Simulation summary

Ni$_2$GaBi [Pmn2$_1$] / revPBE (remark: doubtful: it includes the strain energy of another functional's geometry) / formation enthalpy: 0.0 eV/atom
4H-SiC [P63mc], -1.2% biaxial strain in the (0001) plane / HSE06@PBE / theoretical direct gap E$_g$,dir: 4.373 eV [experiment: unstrained SiC (3C, F-43m): smallest direct gap 6.0 eV (298 K)]
ordered Sn$_{0.125}$Si$_{0.375}$Ge$_{0.5}$ [Amm2], biaxially strained by -3% in the (001) plane, cell otherwise fixed / GGA-PBE / lowest q = 0 optical phonon frequency ν$_{opt}$ (minus sign if imaginary): 37.02 cm-1
W3MoSe7Te [Cm], +3.38% shear strain between [001] and [010] / PBE0 / theoretical direct gap E$_g$,dir: 2.332 eV
GaAl4As5 [Imm2] / GGA-PBE / conduction-band effective mass: 0.09 m_e
Al$_8$C$_3$Si$_3$ [Cm], (001)-plane biaxial strain: -1% / GGA-PBE (remark: doubtful) / ΔE vs. the undeformed cell: 1.962 meV per atom
ordered AlP$_{0.5}$Sb$_{0.5}$ [P4/mmm], at p = 3 GPa / r2SCAN+D3(BJ) / V/N: 19 A^3/atom
OsMnO$_4$ [Cmmm] / GGA-PBEsol / formation enthalpy: -1.4 eV/atom
ordered CoGe$_{0.25}$Si$_{0.75}$ [P2$_1$] / SevenNet-l3i5 (machine-learned potential) / V/N: 12 A^3/atom
ordered Hf$_{0.25}$Ti$_{0.75}$O$_2$ [Cmmm], +2% strain applied along the [100] axis / GFN1-xTB (tight binding) / reciprocal of the direction-averaged inverse hole effective mass: 0.836 m_e / ΔE vs. the undeformed cell: 2.824 meV per atom / axial stress under uniaxial loading (tensile positive): 4.616 GPa
Pt$_3$Ni$_3$Sb$_2$ [P-4m2] / PET-OMat-S (machine-learned potential) / formation enthalpy: -0.2 eV/atom
TlI, sheet, under an in-plane biaxial strain of +2% / r²SCAN / ionization potential (IP): 5.7 eV
Hf3VB4 [Pm] / GGA-PBE / average DOS within approximately ±0.2 eV of the Fermi level: 0.467 states/eV per atom
TaZn$_2$ [Fd-3m], -1% strain applied along the [111] axis / GGA-PBEsol / V/N: 14 A^3/atom
HfSnSe4, sheet / GGA-PBEsol / workfunction: 5.8 eV
CoAg$_2$Cu$_5$ [P3m1], -2.25% strain applied along the [1-100] axis / WC / V/N: 13 A^3/atom
ordered Mg$_{0.5}$Zn$_{0.5}$O [R-3m] / HSE06 / theoretical direct gap E$_g$,dir: 4.497 eV [experiment: Mg0.5Zn0.5O (alloy, P63mc): band gap 4.5 eV (film)]
CsCl-type CuTi / GGA-PBEsol (remark: doubtful) / magnetic moment: 0.4 μB per atom
ScAlPAs [Cc] / PET-OMat-S (machine-learned potential) / lowest q = 0 optical phonon frequency ν$_{opt}$ (minus sign if imaginary): 84.79 cm-1
SrHfP$_2$ [R-3m], at p = 2 GPa / SevenNet-l3i5 (machine-learned potential) (remark: without LO-TO splitting) / highest optical phonon frequency at Γ: 309 cm-1
ordered Ba$_{0.5}$Sr$_{0.5}$MnO$_3$ [P-6m2] / PET-OMat-S (machine-learned potential) (remark: not the ground state) / V/N: 14 A^3/atom
alpha-PbO2-type SnO$_2$ [Pbcn] / r2SCAN+D3(BJ) / lowest q = 0 optical phonon frequency ν$_{opt}$ (minus sign if imaginary): 144.8 cm-1 / mean high-frequency relative permittivity: 4.181 / n$_∞$ (orientational average): 2.045 [experiment: SnO2 (P42/mnm): refractive index 2 (at 589 nm); SnO2 (rutile, P42/mnm): electronic permittivity 4]
K6ZnSe4 [P63mc], -0.75% biaxial strain in the (0001) plane / r²SCAN / a: 10.12 Å / cell length c: 7.963 Å / density: 2.899 g/cm3 / mean nearest-neighbor separation: 2.935 Å / minimum distance from Se to its nearest neighbors: 2.526 Å / d$_{max}$ from Se to its first coordination shell: 2.539 Å
Cs$_4$IrPtF$_{12}$ [P-3m1] / SevenNet-l3i5 (machine-learned potential) / G$_{VRH}$: 5.43 GPa / modulus of elasticity (Hill average): 14.59 GPa / C11: 33.38 GPa / C12: 14.56 GPa / C13: 8.97 GPa / C33: 17.50 GPa